Computed values

Crystal & Symmetry & System & experiment & Method & Remark & Result \\
\hline
BeHg4S3Te2 & R3m & - & - & DFT-PBEsol & doubtful: the cell is unstable against strain in DFT & elastic stiffness coefficient c11 -24.16 GPa; elastic stiffness coefficient c12 130.2 GPa; elastic stiffness coefficient c13 41.74 GPa; elastic stiffness coefficient c33 100.7 GPa; elastic stiffness coefficient c44 11.71 GPa \\
zinc-blende ZnS & F-43m & biaxial ε∥ = -1%, (111) plane & unstrained ZnS (F-43m): volume = 20.51 Å³/atom (diffraction) & PET-MAD-S 1.6 (machine-learned potential) & - & atomic volume 19.3 A^3/atom \\
PbZn3Se2Te2 & Pm & - & - & DFT-PBEsol & without LO-TO splitting & ω_max(Γ) 226 cm^-1 \\
MoCu3 & P4/mmm & same cell size and shape as TaCu3 & - & WC & - & DOS near EF (about ±0.2 eV) 0.648 states/eV per atom; average electron speed at the Fermi level 4.500 10⁵ m/s \\